DFT results

PBE run on Pb₃Ti₂SnO₉ in #8 (remark: doubtful) finished: CBM effective mass = 0.89 m₀
PBE run on Zr₆Pd₆NiSi₁₆ in #225 finished: maximum local spin moment = 0.000 μB
PBE run on hcp Cu finished: incompressibility = 138 GPa; vs observed: Cu (Fm-3m): bulk modulus = 137.8 GPa
PBEsol run on PtTe₂, two-dimensional structure, ε_biax = +1% in plane finished: IP = 4.86 eV
GFN1-xTB (tight binding) run on ordered Si₀.₅Ge₀.₅ in #166, +3% strain along [112̄0], no Poisson relaxation (remark: without LO-TO splitting) finished: maximum zone-center phonon frequency (no LO-TO splitting) = 409 cm-1; vs observed: Si0.5Ge0.5 (diamond-type random alloy, Fd-3m): highest zone-centre phonon = 490 cm⁻¹ (film, 300 K, Raman scattering)
MACE-MPA-0 (machine-learned potential) run on HfWCTi in #160 finished: lowest optical phonon frequency at Γ (imaginary shown as negative) = 92.73 cm-1
r²SCAN run on ordered Ga₀.₅Al₀.₅P in #8 finished: a-axis lattice constant = 14.33 angstrom, b = 3.853 angstrom, c-axis length = 9.205 angstrom, crystallographic density D_x = 3.232 g/cm3, average nearest-neighbor distance = 2.362 angstrom
PET-MAD-S 1.6 (machine-learned potential) run on In3Al3N2Sb4 in P3m1 (remark: without LO-TO splitting) finished: maximum zone-center phonon frequency (no LO-TO splitting) = 711 cm-1
PBEsol run on Sn5Si9 in R3m, on the lattice of Ge5Si9 finished: density of electronic states g(E) within roughly 0.4 eV on either side of the Fermi level = 0.117 states/eV per atom
r²SCAN run on Ca₄ZnBi in #99 finished: crystallographic density D_x = 3.704 g/cm3, average nearest-neighbor distance = 3.198 angstrom, a-axis lattice constant = 4.778 angstrom, c-axis length = 8.538 angstrom, mean Zn-site bond distance (CN = 9) = 3.330 angstrom
AM05 run on LaScO₃ in #156 finished: harmonic average of the effective mass of holes over crystal directions = 1.922 m₀
WC run on ordered Ge₀.₅Si₀.₅O₂ in #65, +1.5% (001) biaxial strain finished: theoretical minimum direct band gap = 2.705 eV
GLLB-SC run on ordered CdSe₀.₅Te₀.₅ in #156 finished: theoretical minimum direct band gap = 0.837 eV
HSE06@PBE run on SnSi5C6 in P3m1, -1.6% biaxial strain in the (0001) plane finished: theoretical bandgap energy = 1.44 eV
PBE run on SnHf3O8 in P3m1, -1% biaxial strain in the (10-10) plane (remark: doubtful) finished: harmonic average of the effective mass of holes over crystal directions = 1.845 m₀
PET-MAD-S 1.6 (machine-learned potential) run on NbMoO₄ in #31 finished: lowest optical phonon frequency at Γ (imaginary shown as negative) = 102.3 cm-1